Simulation summary

At the r2SCAN level, YWN<sub>3</sub> (Cmcm) (remark: without LO-TO splitting) shows a highest phonon wavenumber at q = 0 (without LO–TO splitting) of 967 cm-1.
According to r2SCAN, Mg<sub>3</sub>ZrTi<sub>2</sub>N<sub>6</sub> (C2/m) (remark: has imaginary modes; without LO-TO splitting) has a highest phonon wavenumber at q = 0 (without LO–TO splitting) of 698 cm-1.
At the r2SCAN+rVV10 level, C<sub>4</sub>H<sub>8</sub>CuF<sub>2</sub>N<sub>2</sub>O<sub>2</sub> (P2<sub>1</sub>/c) (remark: without LO-TO splitting) shows a highest phonon wavenumber at q = 0 (without LO–TO splitting) of 3320 cm-1.
At the r2SCAN level, Li<sub>4</sub>PbO<sub>4</sub> (Cmcm) (remark: without LO-TO splitting) shows a highest phonon wavenumber at q = 0 (without LO–TO splitting) of 642 cm-1.
At the r2SCAN level, Ba<sub>3</sub>Sc<sub>2</sub>O<sub>5</sub>S (P4/mmm) (remark: without LO-TO splitting) shows a highest phonon wavenumber at q = 0 (without LO–TO splitting) of 714 cm-1.
At the r2SCAN level, Hf<sub>5</sub>Si<sub>3</sub> (P6<sub>3</sub>/mcm) (remark: without LO-TO splitting) shows a highest phonon wavenumber at q = 0 (without LO–TO splitting) of 376 cm-1.
At the r2SCAN level, BaSrZnWO6 (F-43m) (remark: has imaginary modes; without LO-TO splitting) shows a highest phonon wavenumber at q = 0 (without LO–TO splitting) of 840 cm-1.
According to r2SCAN+U, Mg<sub>2</sub>MnSnO<sub>6</sub> (R3) (remark: without LO-TO splitting) has a highest phonon wavenumber at q = 0 (without LO–TO splitting) of 709 cm-1.
According to r2SCAN, RbNi(CN)₂Br (I4/mmm) (remark: has imaginary modes; without LO-TO splitting) has a highest phonon wavenumber at q = 0 (without LO–TO splitting) of 2232 cm-1.
At the r2SCAN+U level, MgVSiO5 (P1) (remark: without LO-TO splitting) shows a highest phonon wavenumber at q = 0 (without LO–TO splitting) of 998 cm-1.
At the r2SCAN+rVV10 level, tetradymite-type Sb<sub>2</sub>Te<sub>2</sub>Se (remark: without LO-TO splitting) shows a highest phonon wavenumber at q = 0 (without LO–TO splitting) of 184 cm-1. Measurements on it find a highest zone-centre phonon of 168 cm⁻¹ (rhombohedral tetradymite-type, 300 K, polarised micro-Raman).
According to r2SCAN+U, Sr<sub>3</sub>CoScO<sub>6</sub> (R-3c) (remark: without LO-TO splitting) has a highest phonon wavenumber at q = 0 (without LO–TO splitting) of 614 cm-1.
According to r2SCAN+U, SrMnO<sub>2</sub>I (Cmcm) (remark: without LO-TO splitting) has a highest phonon wavenumber at q = 0 (without LO–TO splitting) of 635 cm-1.
According to r2SCAN, SrMgO2 (Pnma) (remark: without LO-TO splitting) has a highest phonon wavenumber at q = 0 (without LO–TO splitting) of 674 cm-1.
At the r2SCAN level, D022 NbAl<sub>3</sub> (remark: without LO-TO splitting) shows a highest phonon wavenumber at q = 0 (without LO–TO splitting) of 366 cm-1.
At the r2SCAN level, CaMgF4 (C2/c) (remark: without LO-TO splitting) shows a highest phonon wavenumber at q = 0 (without LO–TO splitting) of 499 cm-1.